## tetragonal PrSbTe in P4/nmm, tetragonal
DFT-r2SCAN results
atomic volume: 30.7 A^3/atom

## tetragonal Ga4SiSb2Se in I-42m, tetragonal
r2SCAN+rVV10 results
atomic volume: 25.7 A^3/atom

## Cd3AsCl3 in Pnma
r2SCAN+rVV10 results
atomic volume: 26.7 A^3/atom
expt.: volume 26.93 Å³/atom (diffraction)

## Co2MnSn in Fm-3m
DFT-r2SCAN results
atomic volume: 13.2 A^3/atom
expt.: volume 13.57 Å³/atom (diffraction)

## Nb6Ni16Si7 G phase
DFT-r2SCAN results
atomic volume: 12.0 A^3/atom

## orthorhombic CdBe2Se3 in Cmc2_1, orthorhombic
r2SCAN+rVV10 results
atomic volume: 20.2 A^3/atom

## tetragonal La2SnO in P4/nmm, tetragonal
r2SCAN+rVV10 results
atomic volume: 26.3 A^3/atom

## MgZn2-type HfAl2
DFT-r2SCAN results
atomic volume: 17.1 A^3/atom